Calculated properties

- tetragonal Mg8HgCd3Zn4S16 (I-4m2, #119): r²SCANh magnetic moment 0.00 μB/atom
- triclinic RaV4O10 (P-1, #2), neutral Vac_{V} defect: r²SCAN+U change of the net moment by a vacancy -5 μB
- monoclinic Ba2GeAs2 (P2_1/c, #14): r²SCAN+rVV10 energy of the cheapest swap of two unlike atoms 1.32 eV
- Tl3BS3 (P21/m): r²SCAN+rVV10 bulk modulus 24 GPa
- orthorhombic ZrSnO4 (Cmmm, #65), Nd_{Zr} defect: the study of a defect (r²SCAN, against HSE06's band edges, with one trapped carrier's self-interaction removed) defect's formation energy in mid-gap, under the growth that favours it 1.97 eV
- 2H-silver cobalt oxide (P6_3/mmc, #194): r²SCAN+rVV10 volume 10.8 Å³/atom
- monoclinic HgCdO2 (11-1) (C2/m, #12): DFT-r2SCAN surface energy 0.42 J/m2
- cubic Nb3Co (100) (Pm-3n, #223), slab: large: DFT-r2SCAN adsorption energy of F by r2SCAN -2.241 eV
- Tl2CdCl8 (C2/m): r²SCAN+rVV10 density 4.50 g/cm³, energy above competing phases 15 meV/atom, cohesive energy 2.56 eV/atom
- orthorhombic Y3CuGe2 (001) (Pnma, #62): r²SCAN+rVV10 work function 3.65 eV
- Dy2Co2I (P63/mmc), (0001) surface: DFT-r2SCAN (remark: on the Dy side of (0001), next to Dy) barrier to splitting adsorbed NH3 in r2SCAN 0.87 eV, barrier to splitting gaseous NH3 in r2SCAN 0.03 eV, energy of NH3's fragments side by side in r2SCAN -2.38 eV, transition-state energy for splitting NH3 in r2SCAN 0.028 eV
- rhombohedral Co3Ru4 (R-3m, #166): DFT-r2SCAN shear modulus 137 GPa, Young's modulus 351 GPa
- cubic Ca7MgF16 (F-43m, #216), spin-unpolarized: PBE0 formation energy -4.01 eV/atom
- orthorhombic lead(II) sulfide (Cmcm, #63), start: r²SCAN: GW (G₀W₀@r²SCAN) calculated band gap 1.69 eV [experiment: PbS (cubic, Fm-3m): band gap 0.41 eV (298 K)]
- rhombohedral antimony(III) telluride: r²SCAN+rVV10 density 6.33 g/cm³, cohesive energy 2.75 eV/atom [experiment: density 6.44 g/cm³ (tetradymite), cohesive energy 2.53 eV per atom (heats of formation)]
- orthorhombic YRhO3 (120) (Pnma, #62): r²SCAN+rVV10 surface energy 2.38 J/m2
- chalcopyrite ZnSnP2 (I-42d): DFT-r2SCAN electronic permittivity by r2SCAN 10.56 [experiment: electronic permittivity 8.08 (chalcopyrite, 300 K)]
- monoclinic barium hexafluorozirconate (P2_1/c, #14): DFT-HSE06 calculated band gap 8.75 eV
- orthorhombic Li2SnTeO6 (102) (Pnn2, #34): DFT-r2SCAN (remark: may be polar) surface energy 1.38 J/m2
- monoclinic Ba3HfSn12O16 (Pm, #6): DFT-r2SCAN magnetic moment 0.00 μB/atom
- orthorhombic YMnAl (Imma, #74): r²SCAN+rVV10 magnetic moment 0.00 μB/atom
- beta-strontium uranate: DFT-PBEsol formation energy -3.21 eV/atom [experiment: formation enthalpy -1985 kJ/mol (calorimetry)]
- monoclinic CaMgF4 (C2/c, #15): DFT-r2SCAN elongation of the equilibrium shape 1.255, flatness of the equilibrium shape 1.02, share of the equilibrium shape on its main form of face 46 %, mean surface energy of the equilibrium shape 0.61 J/m², formation energy of a 5 nm particle -3.941 eV per atom, sphericity of the equilibrium shape 0.89
- monoclinic KSbS2 (C2/c, #15): DFT-r2SCAN depth of the self-trapped hole's level 0.41 eV, hole self-trapping energy 0.01 eV